GFN1-xTB (tight binding) run on CdAg6Cl8 in Fm-3m finished: compression modulus = 55 GPa
PBE run on tetragonal CrWO6 in I4/mmm, tetragonal, under 7.5 GPa (remark: doubtful) finished: near-Fermi-level density of states (DOS, window half-width ≈ 0.4 eV) = 0.342 states/eV per atom
PBEsol run on Sc3InAl3N7 in I4mm, +6.75% shear strain between [110] and [001] finished: strain energy E_s = 25.89 meV/atom, τ_shear = 11.88 GPa
r2SCAN run on WC-type vanadium nitride finished: mean atomic volume = 9 A^3/atom; vs observed: VN (Fm-3m): volume 8.79 Å³/atom (diffraction)
HSE06 run on GeSnO4 in Cmmm finished: calculated direct gap E_g,dir = 2.782 eV
LDA run on AgInAu2Sn in P3m1, at 2 GPa finished: near-Fermi-level density of states (DOS, window half-width ≈ 0.2 eV) = 0.347 states/eV per atom
PBE run on monoclinic HZO in C2/m, monoclinic finished: mean atomic volume = 14 A^3/atom
MS2 run on monoclinic Ga8PAs7 in Pm, monoclinic finished: calculated direct gap E_g,dir = 0.763 eV
r2SCAN run on monoclinic MoHfGaAlO8 in Cm, monoclinic, -1.2% isotropic strain within the (010) plane (remark: doubtful) finished: hole effective mass m_h* harmonically averaged over directions = 7.152 m_0
LDA run on trigonal Sn2Ge5Si in P3m1, trigonal finished: E_f = 0.1 eV per atom
PBEsol run on Li4Mg2SiGeO8 in Pm finished: average Mg-site bond length (4 nearest neighbors) = 1.979 Å
PBEsol run on orthorhombic Sn2In2Ag in Fmm2, orthorhombic, under 1 GPa finished: lattice constant a = 3.536 Å, lattice parameter b = 5.281 Å, unit cell dimension c = 25.27 Å, D_calc = 8.094 g/cm^3, average nearest-neighbor distance = 2.988 Å, shortest Ag–neighbor distance in the first coordination shell = 2.850 Å
MACE-MPA-0 (machine-learned potential) run on monoclinic GeS2O6 in P21/c, monoclinic finished: compression modulus = 45 GPa
LDA run on tetragonal TiSnPbSrO6 in I-4, tetragonal, +1.5% isotropic strain within the (100) plane finished: calculated energy gap = 2.7 eV
MACE-MPA-0 (machine-learned potential) run on rhombohedral SnCd2GeO6 in R3, rhombohedral finished: Hill-averaged shear modulus G_H = 43.37 GPa, Young's modulus (Voigt–Reuss–Hill average) = 117.4 GPa, second-order elastic constant C11 = 252.6 GPa, second-order elastic constant C12 = 123.2 GPa, second-order elastic constant C13 = 75.48 GPa, second-order elastic constant C33 = 179.3 GPa
PBE run on spinel silicon nitride (remark: doubtful) finished: hole effective mass m_h* harmonically averaged over directions = 0.770 m_0
PET-OMat-S (machine-learned potential) run on rhombohedral Al4GaP5 in R3m, rhombohedral finished: mean atomic volume = 21 A^3/atom
rVV10 run on hexagonal boron nitride in P63/mmc, hexagonal finished: second-order elastic constant C33 = 36.16 GPa, second-order elastic constant C44 = 2.97 GPa; vs observed: C33 27 GPa (hexagonal layered, inelastic x-ray scattering), C44 7.7 GPa (hexagonal layered, inelastic x-ray scattering)
WC run on rhombohedral MoTi in R-3m, rhombohedral finished: near-Fermi-level density of states (DOS, window half-width ≈ 0.2 eV) = 1.237 states/eV per atom
PBE run on monoclinic AuLi3B4C4 in P2/m, monoclinic finished: E_f = -0.2 eV per atom
PET-OMAD-S (machine-learned potential) run on rhombohedral MgPb4Se3Te2 in R3m, rhombohedral finished: E_f = -0.6 eV per atom
PET-OMat-S (machine-learned potential) run on zincblende aluminum phosphide, [110] axis strained uniaxially by -1.5% (remark: without LO-TO splitting) finished: highest phonon wavenumber at q = 0 (without LO–TO splitting) = 433 cm⁻¹; vs observed: unstrained AlP (zincblende, F-43m): zone-centre TO phonon 54.62 meV (300 K)
GFN1-xTB (tight binding) run on trigonal Ga2PAs in P3m1, trigonal finished: lowest Γ-point phonon frequency excluding acoustic modes (imaginary reported as negative) = 45.10 cm⁻¹
PW91 run on tetragonal InLuO3 in I4/mcm, tetragonal finished: calculated energy gap = 1.6 eV